With LDA, we obtain for Cs3FBr2 [P-6m2] a volume of 35.6 Å³ per atom. As measured, SrRuO3 (Pnma) at ambient pressure has a volume of 12.08 Å³/atom (diffraction). Calculations on cubic SrRuO3 [Pm-3m] (at 10 GPa) with PBEsol yield a volume of 11.4 Å³ per atom. Calculations on K2PbCuBr6 [Fm-3m] with r2SCAN yield a volume of 32.5 Å³ per atom. With MACE-MPA-0 (machine-learned potential), we obtain for ordered Cd0.25Zn0.75O [Cm] a volume of 13.5 Å³ per atom.